With GGA-PBEsol, we obtain for AlNbRu2Co2 in Imm2 a V/N of 13.4 Å3/atom. Calculations on Au₂NaK₃Sb₂ in Pm, no. 6 with PBEsol+D3 yield an electron band mass of 0.27 m0. Calculations on NbMo2O6 in P42/mnm (-1.5% biaxial strain in the (100) plane) with PBEsol+DMFT yield a largest local d moment surviving at long times in the paramagnet of 0.323 μB, a max. instantaneous d moment of 1.672 μB and a quasiparticle mass enhancement 1/Z of 1.446. With r2SCAN+D3(BJ), we obtain for SnHf₄S₉Se in P3m1, no. 156 (under 4 GPa) a V/N of 20.7 Å3/atom. Calculations on CdTi₄SiC₂ in P-6m2, no. 187 with HSE yield a DOS within ~0.2 eV of EF of 0.297 states/eV per atom, a GH of 106.4 GPa, a VRH Young's modulus of 258.1 GPa, a C11 of 324.9 GPa, a C12 of 77.50 GPa and a C13 of 65.31 GPa. Calculations on Al₆NP₄As in P3m1, no. 156 with DFT-LDA (remark: doubtful: it includes the strain energy of another functional's geometry) yield an enthalpy of formation of -0.57 eV atom⁻¹. With GGA-PBEsol, we obtain for PtPd₂Ti₃Ge₂Si in Amm2, no. 38 (+3% [001] uniaxial strain) a V/N of 15.1 Å3/atom. Calculations on SiCoGe in Pnma, no. 62 (-2% [010] uniaxial strain) with GGA-PBEsol yield a V/N of 13.8 Å3/atom. With HSE, we obtain for HgCd₂S₂Te in I-4m2, no. 119 a computed direct band gap of 1.054 eV. Calculations on GaCsTe₂ in Ama2, no. 40 with MN12-SX yield a computed direct band gap of 2.020 eV. With GGA-PBEsol, we obtain for PbFCl-type BaFCl a V/N of 22.8 Å3/atom. Measurements on it find a volume of 23.25 Å³/atom (diffraction). With TM, we obtain for IrSbTe in P2₁3, no. 198 (biaxial ε∥ = +2%, (111) plane) an electron band mass of 0.75 m0. Calculations on Mo₃Ti₄ in C2/m, no. 12 (biaxial ε∥ = +3%, (100) plane) with SevenNet-l3i5 (machine-learned potential) yield a strain-induced change in total energy of 9.914 meV per atom and a ⟨σ∥⟩ (tension positive) of 3.228 GPa. Calculations on Al₂Zn₃Y in Cmmm, no. 65 with BLYP yield a computed bandgap energy of 0.00 eV. With r²SCAN, we obtain for KHBr₂ in I4/mcm, no. 140 ([001]–[100] shear strain: +4.5%) a computed direct band gap of 5.231 eV. Calculations on AlGaN₂ in Cm, no. 8 (biaxial ε∥ = -1.6%, (001) plane) with r²SCAN yield a lattice constant a of 11.37 Å, a b of 3.095 Å, a unit-cell parameter c of 7.532 Å, a crystal density of 4.848 g/cm^3, a ⟨dNN⟩ of 1.891 Å and a shortest Al–neighbor distance in the first coordination shell of 1.872 Å.